DFT results

wurtzite MgS (P63mc), started as wurtzite
functional: PET-OMAD-S (machine-learned potential)
V/N: 22.5 Å^3/atom
experiment: MgS (Fm-3m): volume 17.61 Å³/atom (diffraction)

As3GaIn3P (#156)
functional: MS-B86bl
V/N: 26.9 Å^3/atom

ordered MgSe0.25Te0.75 (#121), biaxial ε_∥ = +0.8%, (001) plane
functional: LDA
V/N: 30.4 Å^3/atom

ScCo2BSi (Fmm2)
functional: BEEF-vdW
V/N: 11.8 Å^3/atom

Ga6InP7 (#160), at a pressure of 4 GPa
functional: PBEsol
V/N: 19.9 Å^3/atom

CdF6Pb (#148)
functional: PBEsol
remark: doubtful: two programs disagree under PBEsol
V/N: 16.3 Å^3/atom

TiSe2 (titanium diselenide) (#62)
functional: r2SCAN
remark: doubtful: it relaxed to a cell whose proportions differ from the given one's by over 8%
V/N: 19.3 Å^3/atom
experiment: TiSe2 (P-3m1): volume 21.80 Å³/atom (diffraction)

Cd3HgS3Se (Amm2)
functional: MS0
V/N: 26.5 Å^3/atom

ScTa3Zr2 (P-62m)
functional: PET-OMat-S (machine-learned potential)
V/N: 20.6 Å^3/atom

CdTe (cadmium telluride)
functional: LDA
V/N: 32.6 Å^3/atom
experiment: volume 34.01 Å³/atom (diffraction)

Ag2AlBSe4 (I-4)
functional: r2SCAN
V/N: 21.8 Å^3/atom

LaPdSn (#187)
functional: HSE06
V/N: 25.1 Å^3/atom

Hf2Se3TaTe3 (#156)
functional: rVV10
V/N: 27.3 Å^3/atom

AlGa2P3 (#156), biaxial ε_∥ = -1%, (0001) plane
functional: PBEsol+D3(BJ)
V/N: 19.8 Å^3/atom

AlGa2Zr (#123)
functional: SevenNet-l3i5 (machine-learned potential)
V/N: 17.3 Å^3/atom

SrPbO3 (R-3)
functional: PBEsol
V/N: 15.8 Å^3/atom
experiment: SrPbO3 (Pnma): volume 14.54 Å³/atom (diffraction)